At the r2SCAN level, Ba₂PdWO₆ (I4/mmm) (spin polarisation off) shows a volume of 14.4 Å³/atom.

According to PBE, CsBa₂Cl₅ (I4/mcm) has a volume of 35.6 Å³/atom.

According to r2SCAN+U+rVV10, CaY₅CoI₁₀ (P1) has a volume of 36.5 Å³/atom.

At the r2SCAN+U level, manganese(IV) fluoride (Cmce) shows a volume of 11.7 Å³/atom.

According to r2SCAN+rVV10, LiAl₃Sb₂Te₂ (P-4m2) has a volume of 29.3 Å³/atom.

At the PBE level, disodium selenate (I-42d) shows a volume of 16.2 Å³/atom. In the lab, Na2SeO4 (Fddd) shows a volume of 13.94 Å³/atom (diffraction).

At the r2SCAN+rVV10 level, TlAl₂F₇ (Pmma) shows a volume of 13.7 Å³/atom.

According to r2SCAN, RuRhZnSb (P4/nmm) has a volume of 14.9 Å³/atom.

At the PBE level, LaCuSe2 (P21/c) shows a volume of 23.6 Å³/atom. When it is measured, the volume is 23.06 Å³/atom (diffraction).

At the r2SCAN+rVV10 level, K₂CuO₂ (Cmmm) shows a volume of 15.2 Å³/atom.

At the r2SCAN level, NaSr₂LaTe₄ (P2/m) shows a volume of 36.1 Å³/atom.

At the PBE level, Ca₂CoNi₂Al (Cmcm) shows a volume of 16.6 Å³/atom.

According to PBE, Mg2As2O5 (C2/c) has a volume of 17.2 Å³/atom.

According to PBE, La2MnCrO6 (P21/c) has a volume of 12.1 Å³/atom.

At the r2SCAN+rVV10 level, Tl2ZnSe2 (C2/m) (no spin) shows a volume of 28.0 Å³/atom.

According to r2SCAN+rVV10, CsP (P212121) has a volume of 34.0 Å³/atom.

At the r2SCAN level, magnesium carbodiimide (I-4m2) shows a volume of 13.9 Å³/atom.

According to r2SCAN+rVV10, RbAlH₄ (I4₁/amd) has a volume of 16.2 Å³/atom.

According to PBE, W₂Ni₃Os₃ (Pm) has a volume of 13.4 Å³/atom.

According to r2SCAN, Ba₁₁Ta₄V₄O₃₁ (R-3m) has a volume of 15.7 Å³/atom.

According to r2SCAN, LiTa3N4 (Pmma) has a volume of 10.0 Å³/atom.

According to r2SCAN, Ar4K2Te (P-6m2) has a volume of 38.2 Å³/atom.

At the r2SCAN+rVV10 level, Ar₂P₂S₅ (I-4) shows a volume of 28.9 Å³/atom.

According to r2SCAN, MnMoN (I4₁md) has a volume of 11.6 Å³/atom.